{"compound": "Zr2PbBaO6", "space_group": "I4mm", "system": "uniaxial strain ∥ [100]: +0.5%", "method": "PBEsol", "average volume per atom [Å^3/atom]": 14.6}
{"compound": "Pd3Al", "space_group": "Pm-3m", "method": "SevenNet-l3i5 (machine-learned potential)", "average volume per atom [Å^3/atom]": 15.0}
{"compound": "ordered Sc0.75Al0.125In0.125N", "space_group": "P2/m", "system": "uniaxial strain ∥ [010]: -0.5%", "method": "PET-OMAD-S (machine-learned potential)", "average volume per atom [Å^3/atom]": 11.0}
{"compound": "forsterite (Mg2SiO4)", "space_group": "Pnma", "system": "at 5 GPa", "method": "rigid-ion Morse (force field)", "average volume per atom [Å^3/atom]": 10.2, "experimental value": "Mg2SiO4 (Pnma) at ambient pressure: volume = 10.34 Å³/atom (diffraction)"}